Simulation summary

Q: What does HSE06 give for tetragonal Hg4CdTeSe4 [I-4m2]?
A: The atomic volume is 30.5 Å³/atom.

Q: What does r2SCAN give for Ir8SiAs23 [Pm]?
A: The atomic volume is 19.2 Å³/atom.

Task: estimate the HSE06 result for MgCd24Be7O32 [Cm].
Answer: atomic volume 13.4 Å³/atom

Task: estimate the r2SCAN result for hexagonal Sc3O [P6_322].
Answer: atomic volume 17.8 Å³/atom

Task: estimate the r²SCAN+rVV10 result for rhombohedral CoThCl [R-3m].
Answer: atomic volume 23.2 Å³/atom

Task: estimate the r²SCAN+rVV10 result for triclinic K2MgMo2O8·2H2O [P-1].
Answer: atomic volume 12.8 Å³/atom

Task: estimate the r2SCAN result for tetragonal Sc5CN4 [I4/m].
Answer: atomic volume 11.6 Å³/atom

Q: What does optB86b-vdW give for trigonal YPt17O36 [P-3m1]?
A: The atomic volume is 11.9 Å³/atom.

Q: What does r2SCAN give for orthorhombic GdPtIn2 [Cmcm]?
A: The atomic volume is 22.3 Å³/atom.

Q: What does r²SCAN+rVV10 give for tetragonal Ag2WSe4 [I-42m]?
A: The atomic volume is 26.6 Å³/atom.

Q: What does r2SCAN give for tetragonal Cd2OS [I-42d]?
A: The atomic volume is 20.3 Å³/atom.

Task: estimate the r²SCAN+rVV10 result for orthorhombic HfB [Cmcm].
Answer: atomic volume 12.8 Å³/atom

Task: estimate the r²SCAN+rVV10 result for triclinic Cd7ZnNHTe8 [P1].
Answer: atomic volume 30.6 Å³/atom

Q: What does r²SCAN+rVV10 give for PbSb2O6-type SrSb2O6 [P-31m]?
A: The atomic volume is 14.3 Å³/atom.
Experiment gives SrSb2O6 (P-31m) a volume of 14.35 Å³/atom (294 K, diffraction).

Q: What does r2SCAN give for hexagonal ZrPt3 [P6_3/mmc]?
A: The atomic volume is 16.3 Å³/atom.
When ZrPt3 (Pm-3m) is measured, the volume is 15.88 Å³/atom (diffraction).

Q: What does r2SCAN give for orthorhombic Rh5Ga2Ge [Pbam]?
A: The atomic volume is 13.8 Å³/atom.

Task: estimate the r2SCAN result for hexagonal ZrTi2N [P6_3/mmc].
Answer: atomic volume 15.0 Å³/atom

Task: estimate the r²SCAN+rVV10 result for Y3Pd2Ag3 [P-62m].
Answer: atomic volume 21.4 Å³/atom

Task: estimate the r²SCANh result for tetragonal MnIrO4 [I4_1md].
Answer: atomic volume 9.8 Å³/atom

Task: estimate the r2SCAN result for monoclinic Sc5ZrN6 [C2/m].
Answer: atomic volume 11.5 Å³/atom

Task: estimate the r2SCAN result for tetragonal Sr3Al2O6 [I4/mmm].
Answer: atomic volume 12.9 Å³/atom

Task: estimate the r²SCANh result for BaLa7Ti8Sb8O48 [C2].
Answer: atomic volume 13.7 Å³/atom

Q: What does r2SCAN give for hexagonal La5Pb3 [P6_3/mcm]?
A: The atomic volume is 35.6 Å³/atom.

Q: What does r²SCAN+rVV10 give for monoclinic K2PbTe2 [C2/c]?
A: The atomic volume is 42.3 Å³/atom.

Task: estimate the r2SCAN result for cubic perovskite RbPaO3.
Answer: atomic volume 16.8 Å³/atom

Task: estimate the r2SCAN result for rhombohedral Ti16C5N3 [R-3m].
Answer: atomic volume 13.0 Å³/atom

Q: What does r²SCAN+rVV10 give for monoclinic Tl2Te3 [Cc]?
A: The atomic volume is 34.9 Å³/atom.
Experiment gives it a volume of 32.91 Å³/atom (diffraction).

Task: estimate the r2SCAN result for Ba8V7O22 [R-3m].
Answer: atomic volume 15.0 Å³/atom
In the lab, Ba8V7O22 (R-3m) shows a volume of 14.90 Å³/atom (diffraction).

Q: What does r2SCAN give for tetragonal Ba3Y2O6 [I4/mmm]?
A: The atomic volume is 18.7 Å³/atom.

Q: What does r2SCAN give for NiSbSe [P213]?
A: The atomic volume is 18.9 Å³/atom.
Experiment gives it a volume of 18.79 Å³/atom (diffraction).

Q: What does HSE06 give for NbV3O8 [Cmmm]?
A: The atomic volume is 10.3 Å³/atom.

Task: estimate the r2SCAN result for alpha-BaZn2As2.
Answer: atomic volume 23.2 Å³/atom
In the lab, BaZn2As2 (Pnma) shows a volume of 23.19 Å³/atom (diffraction).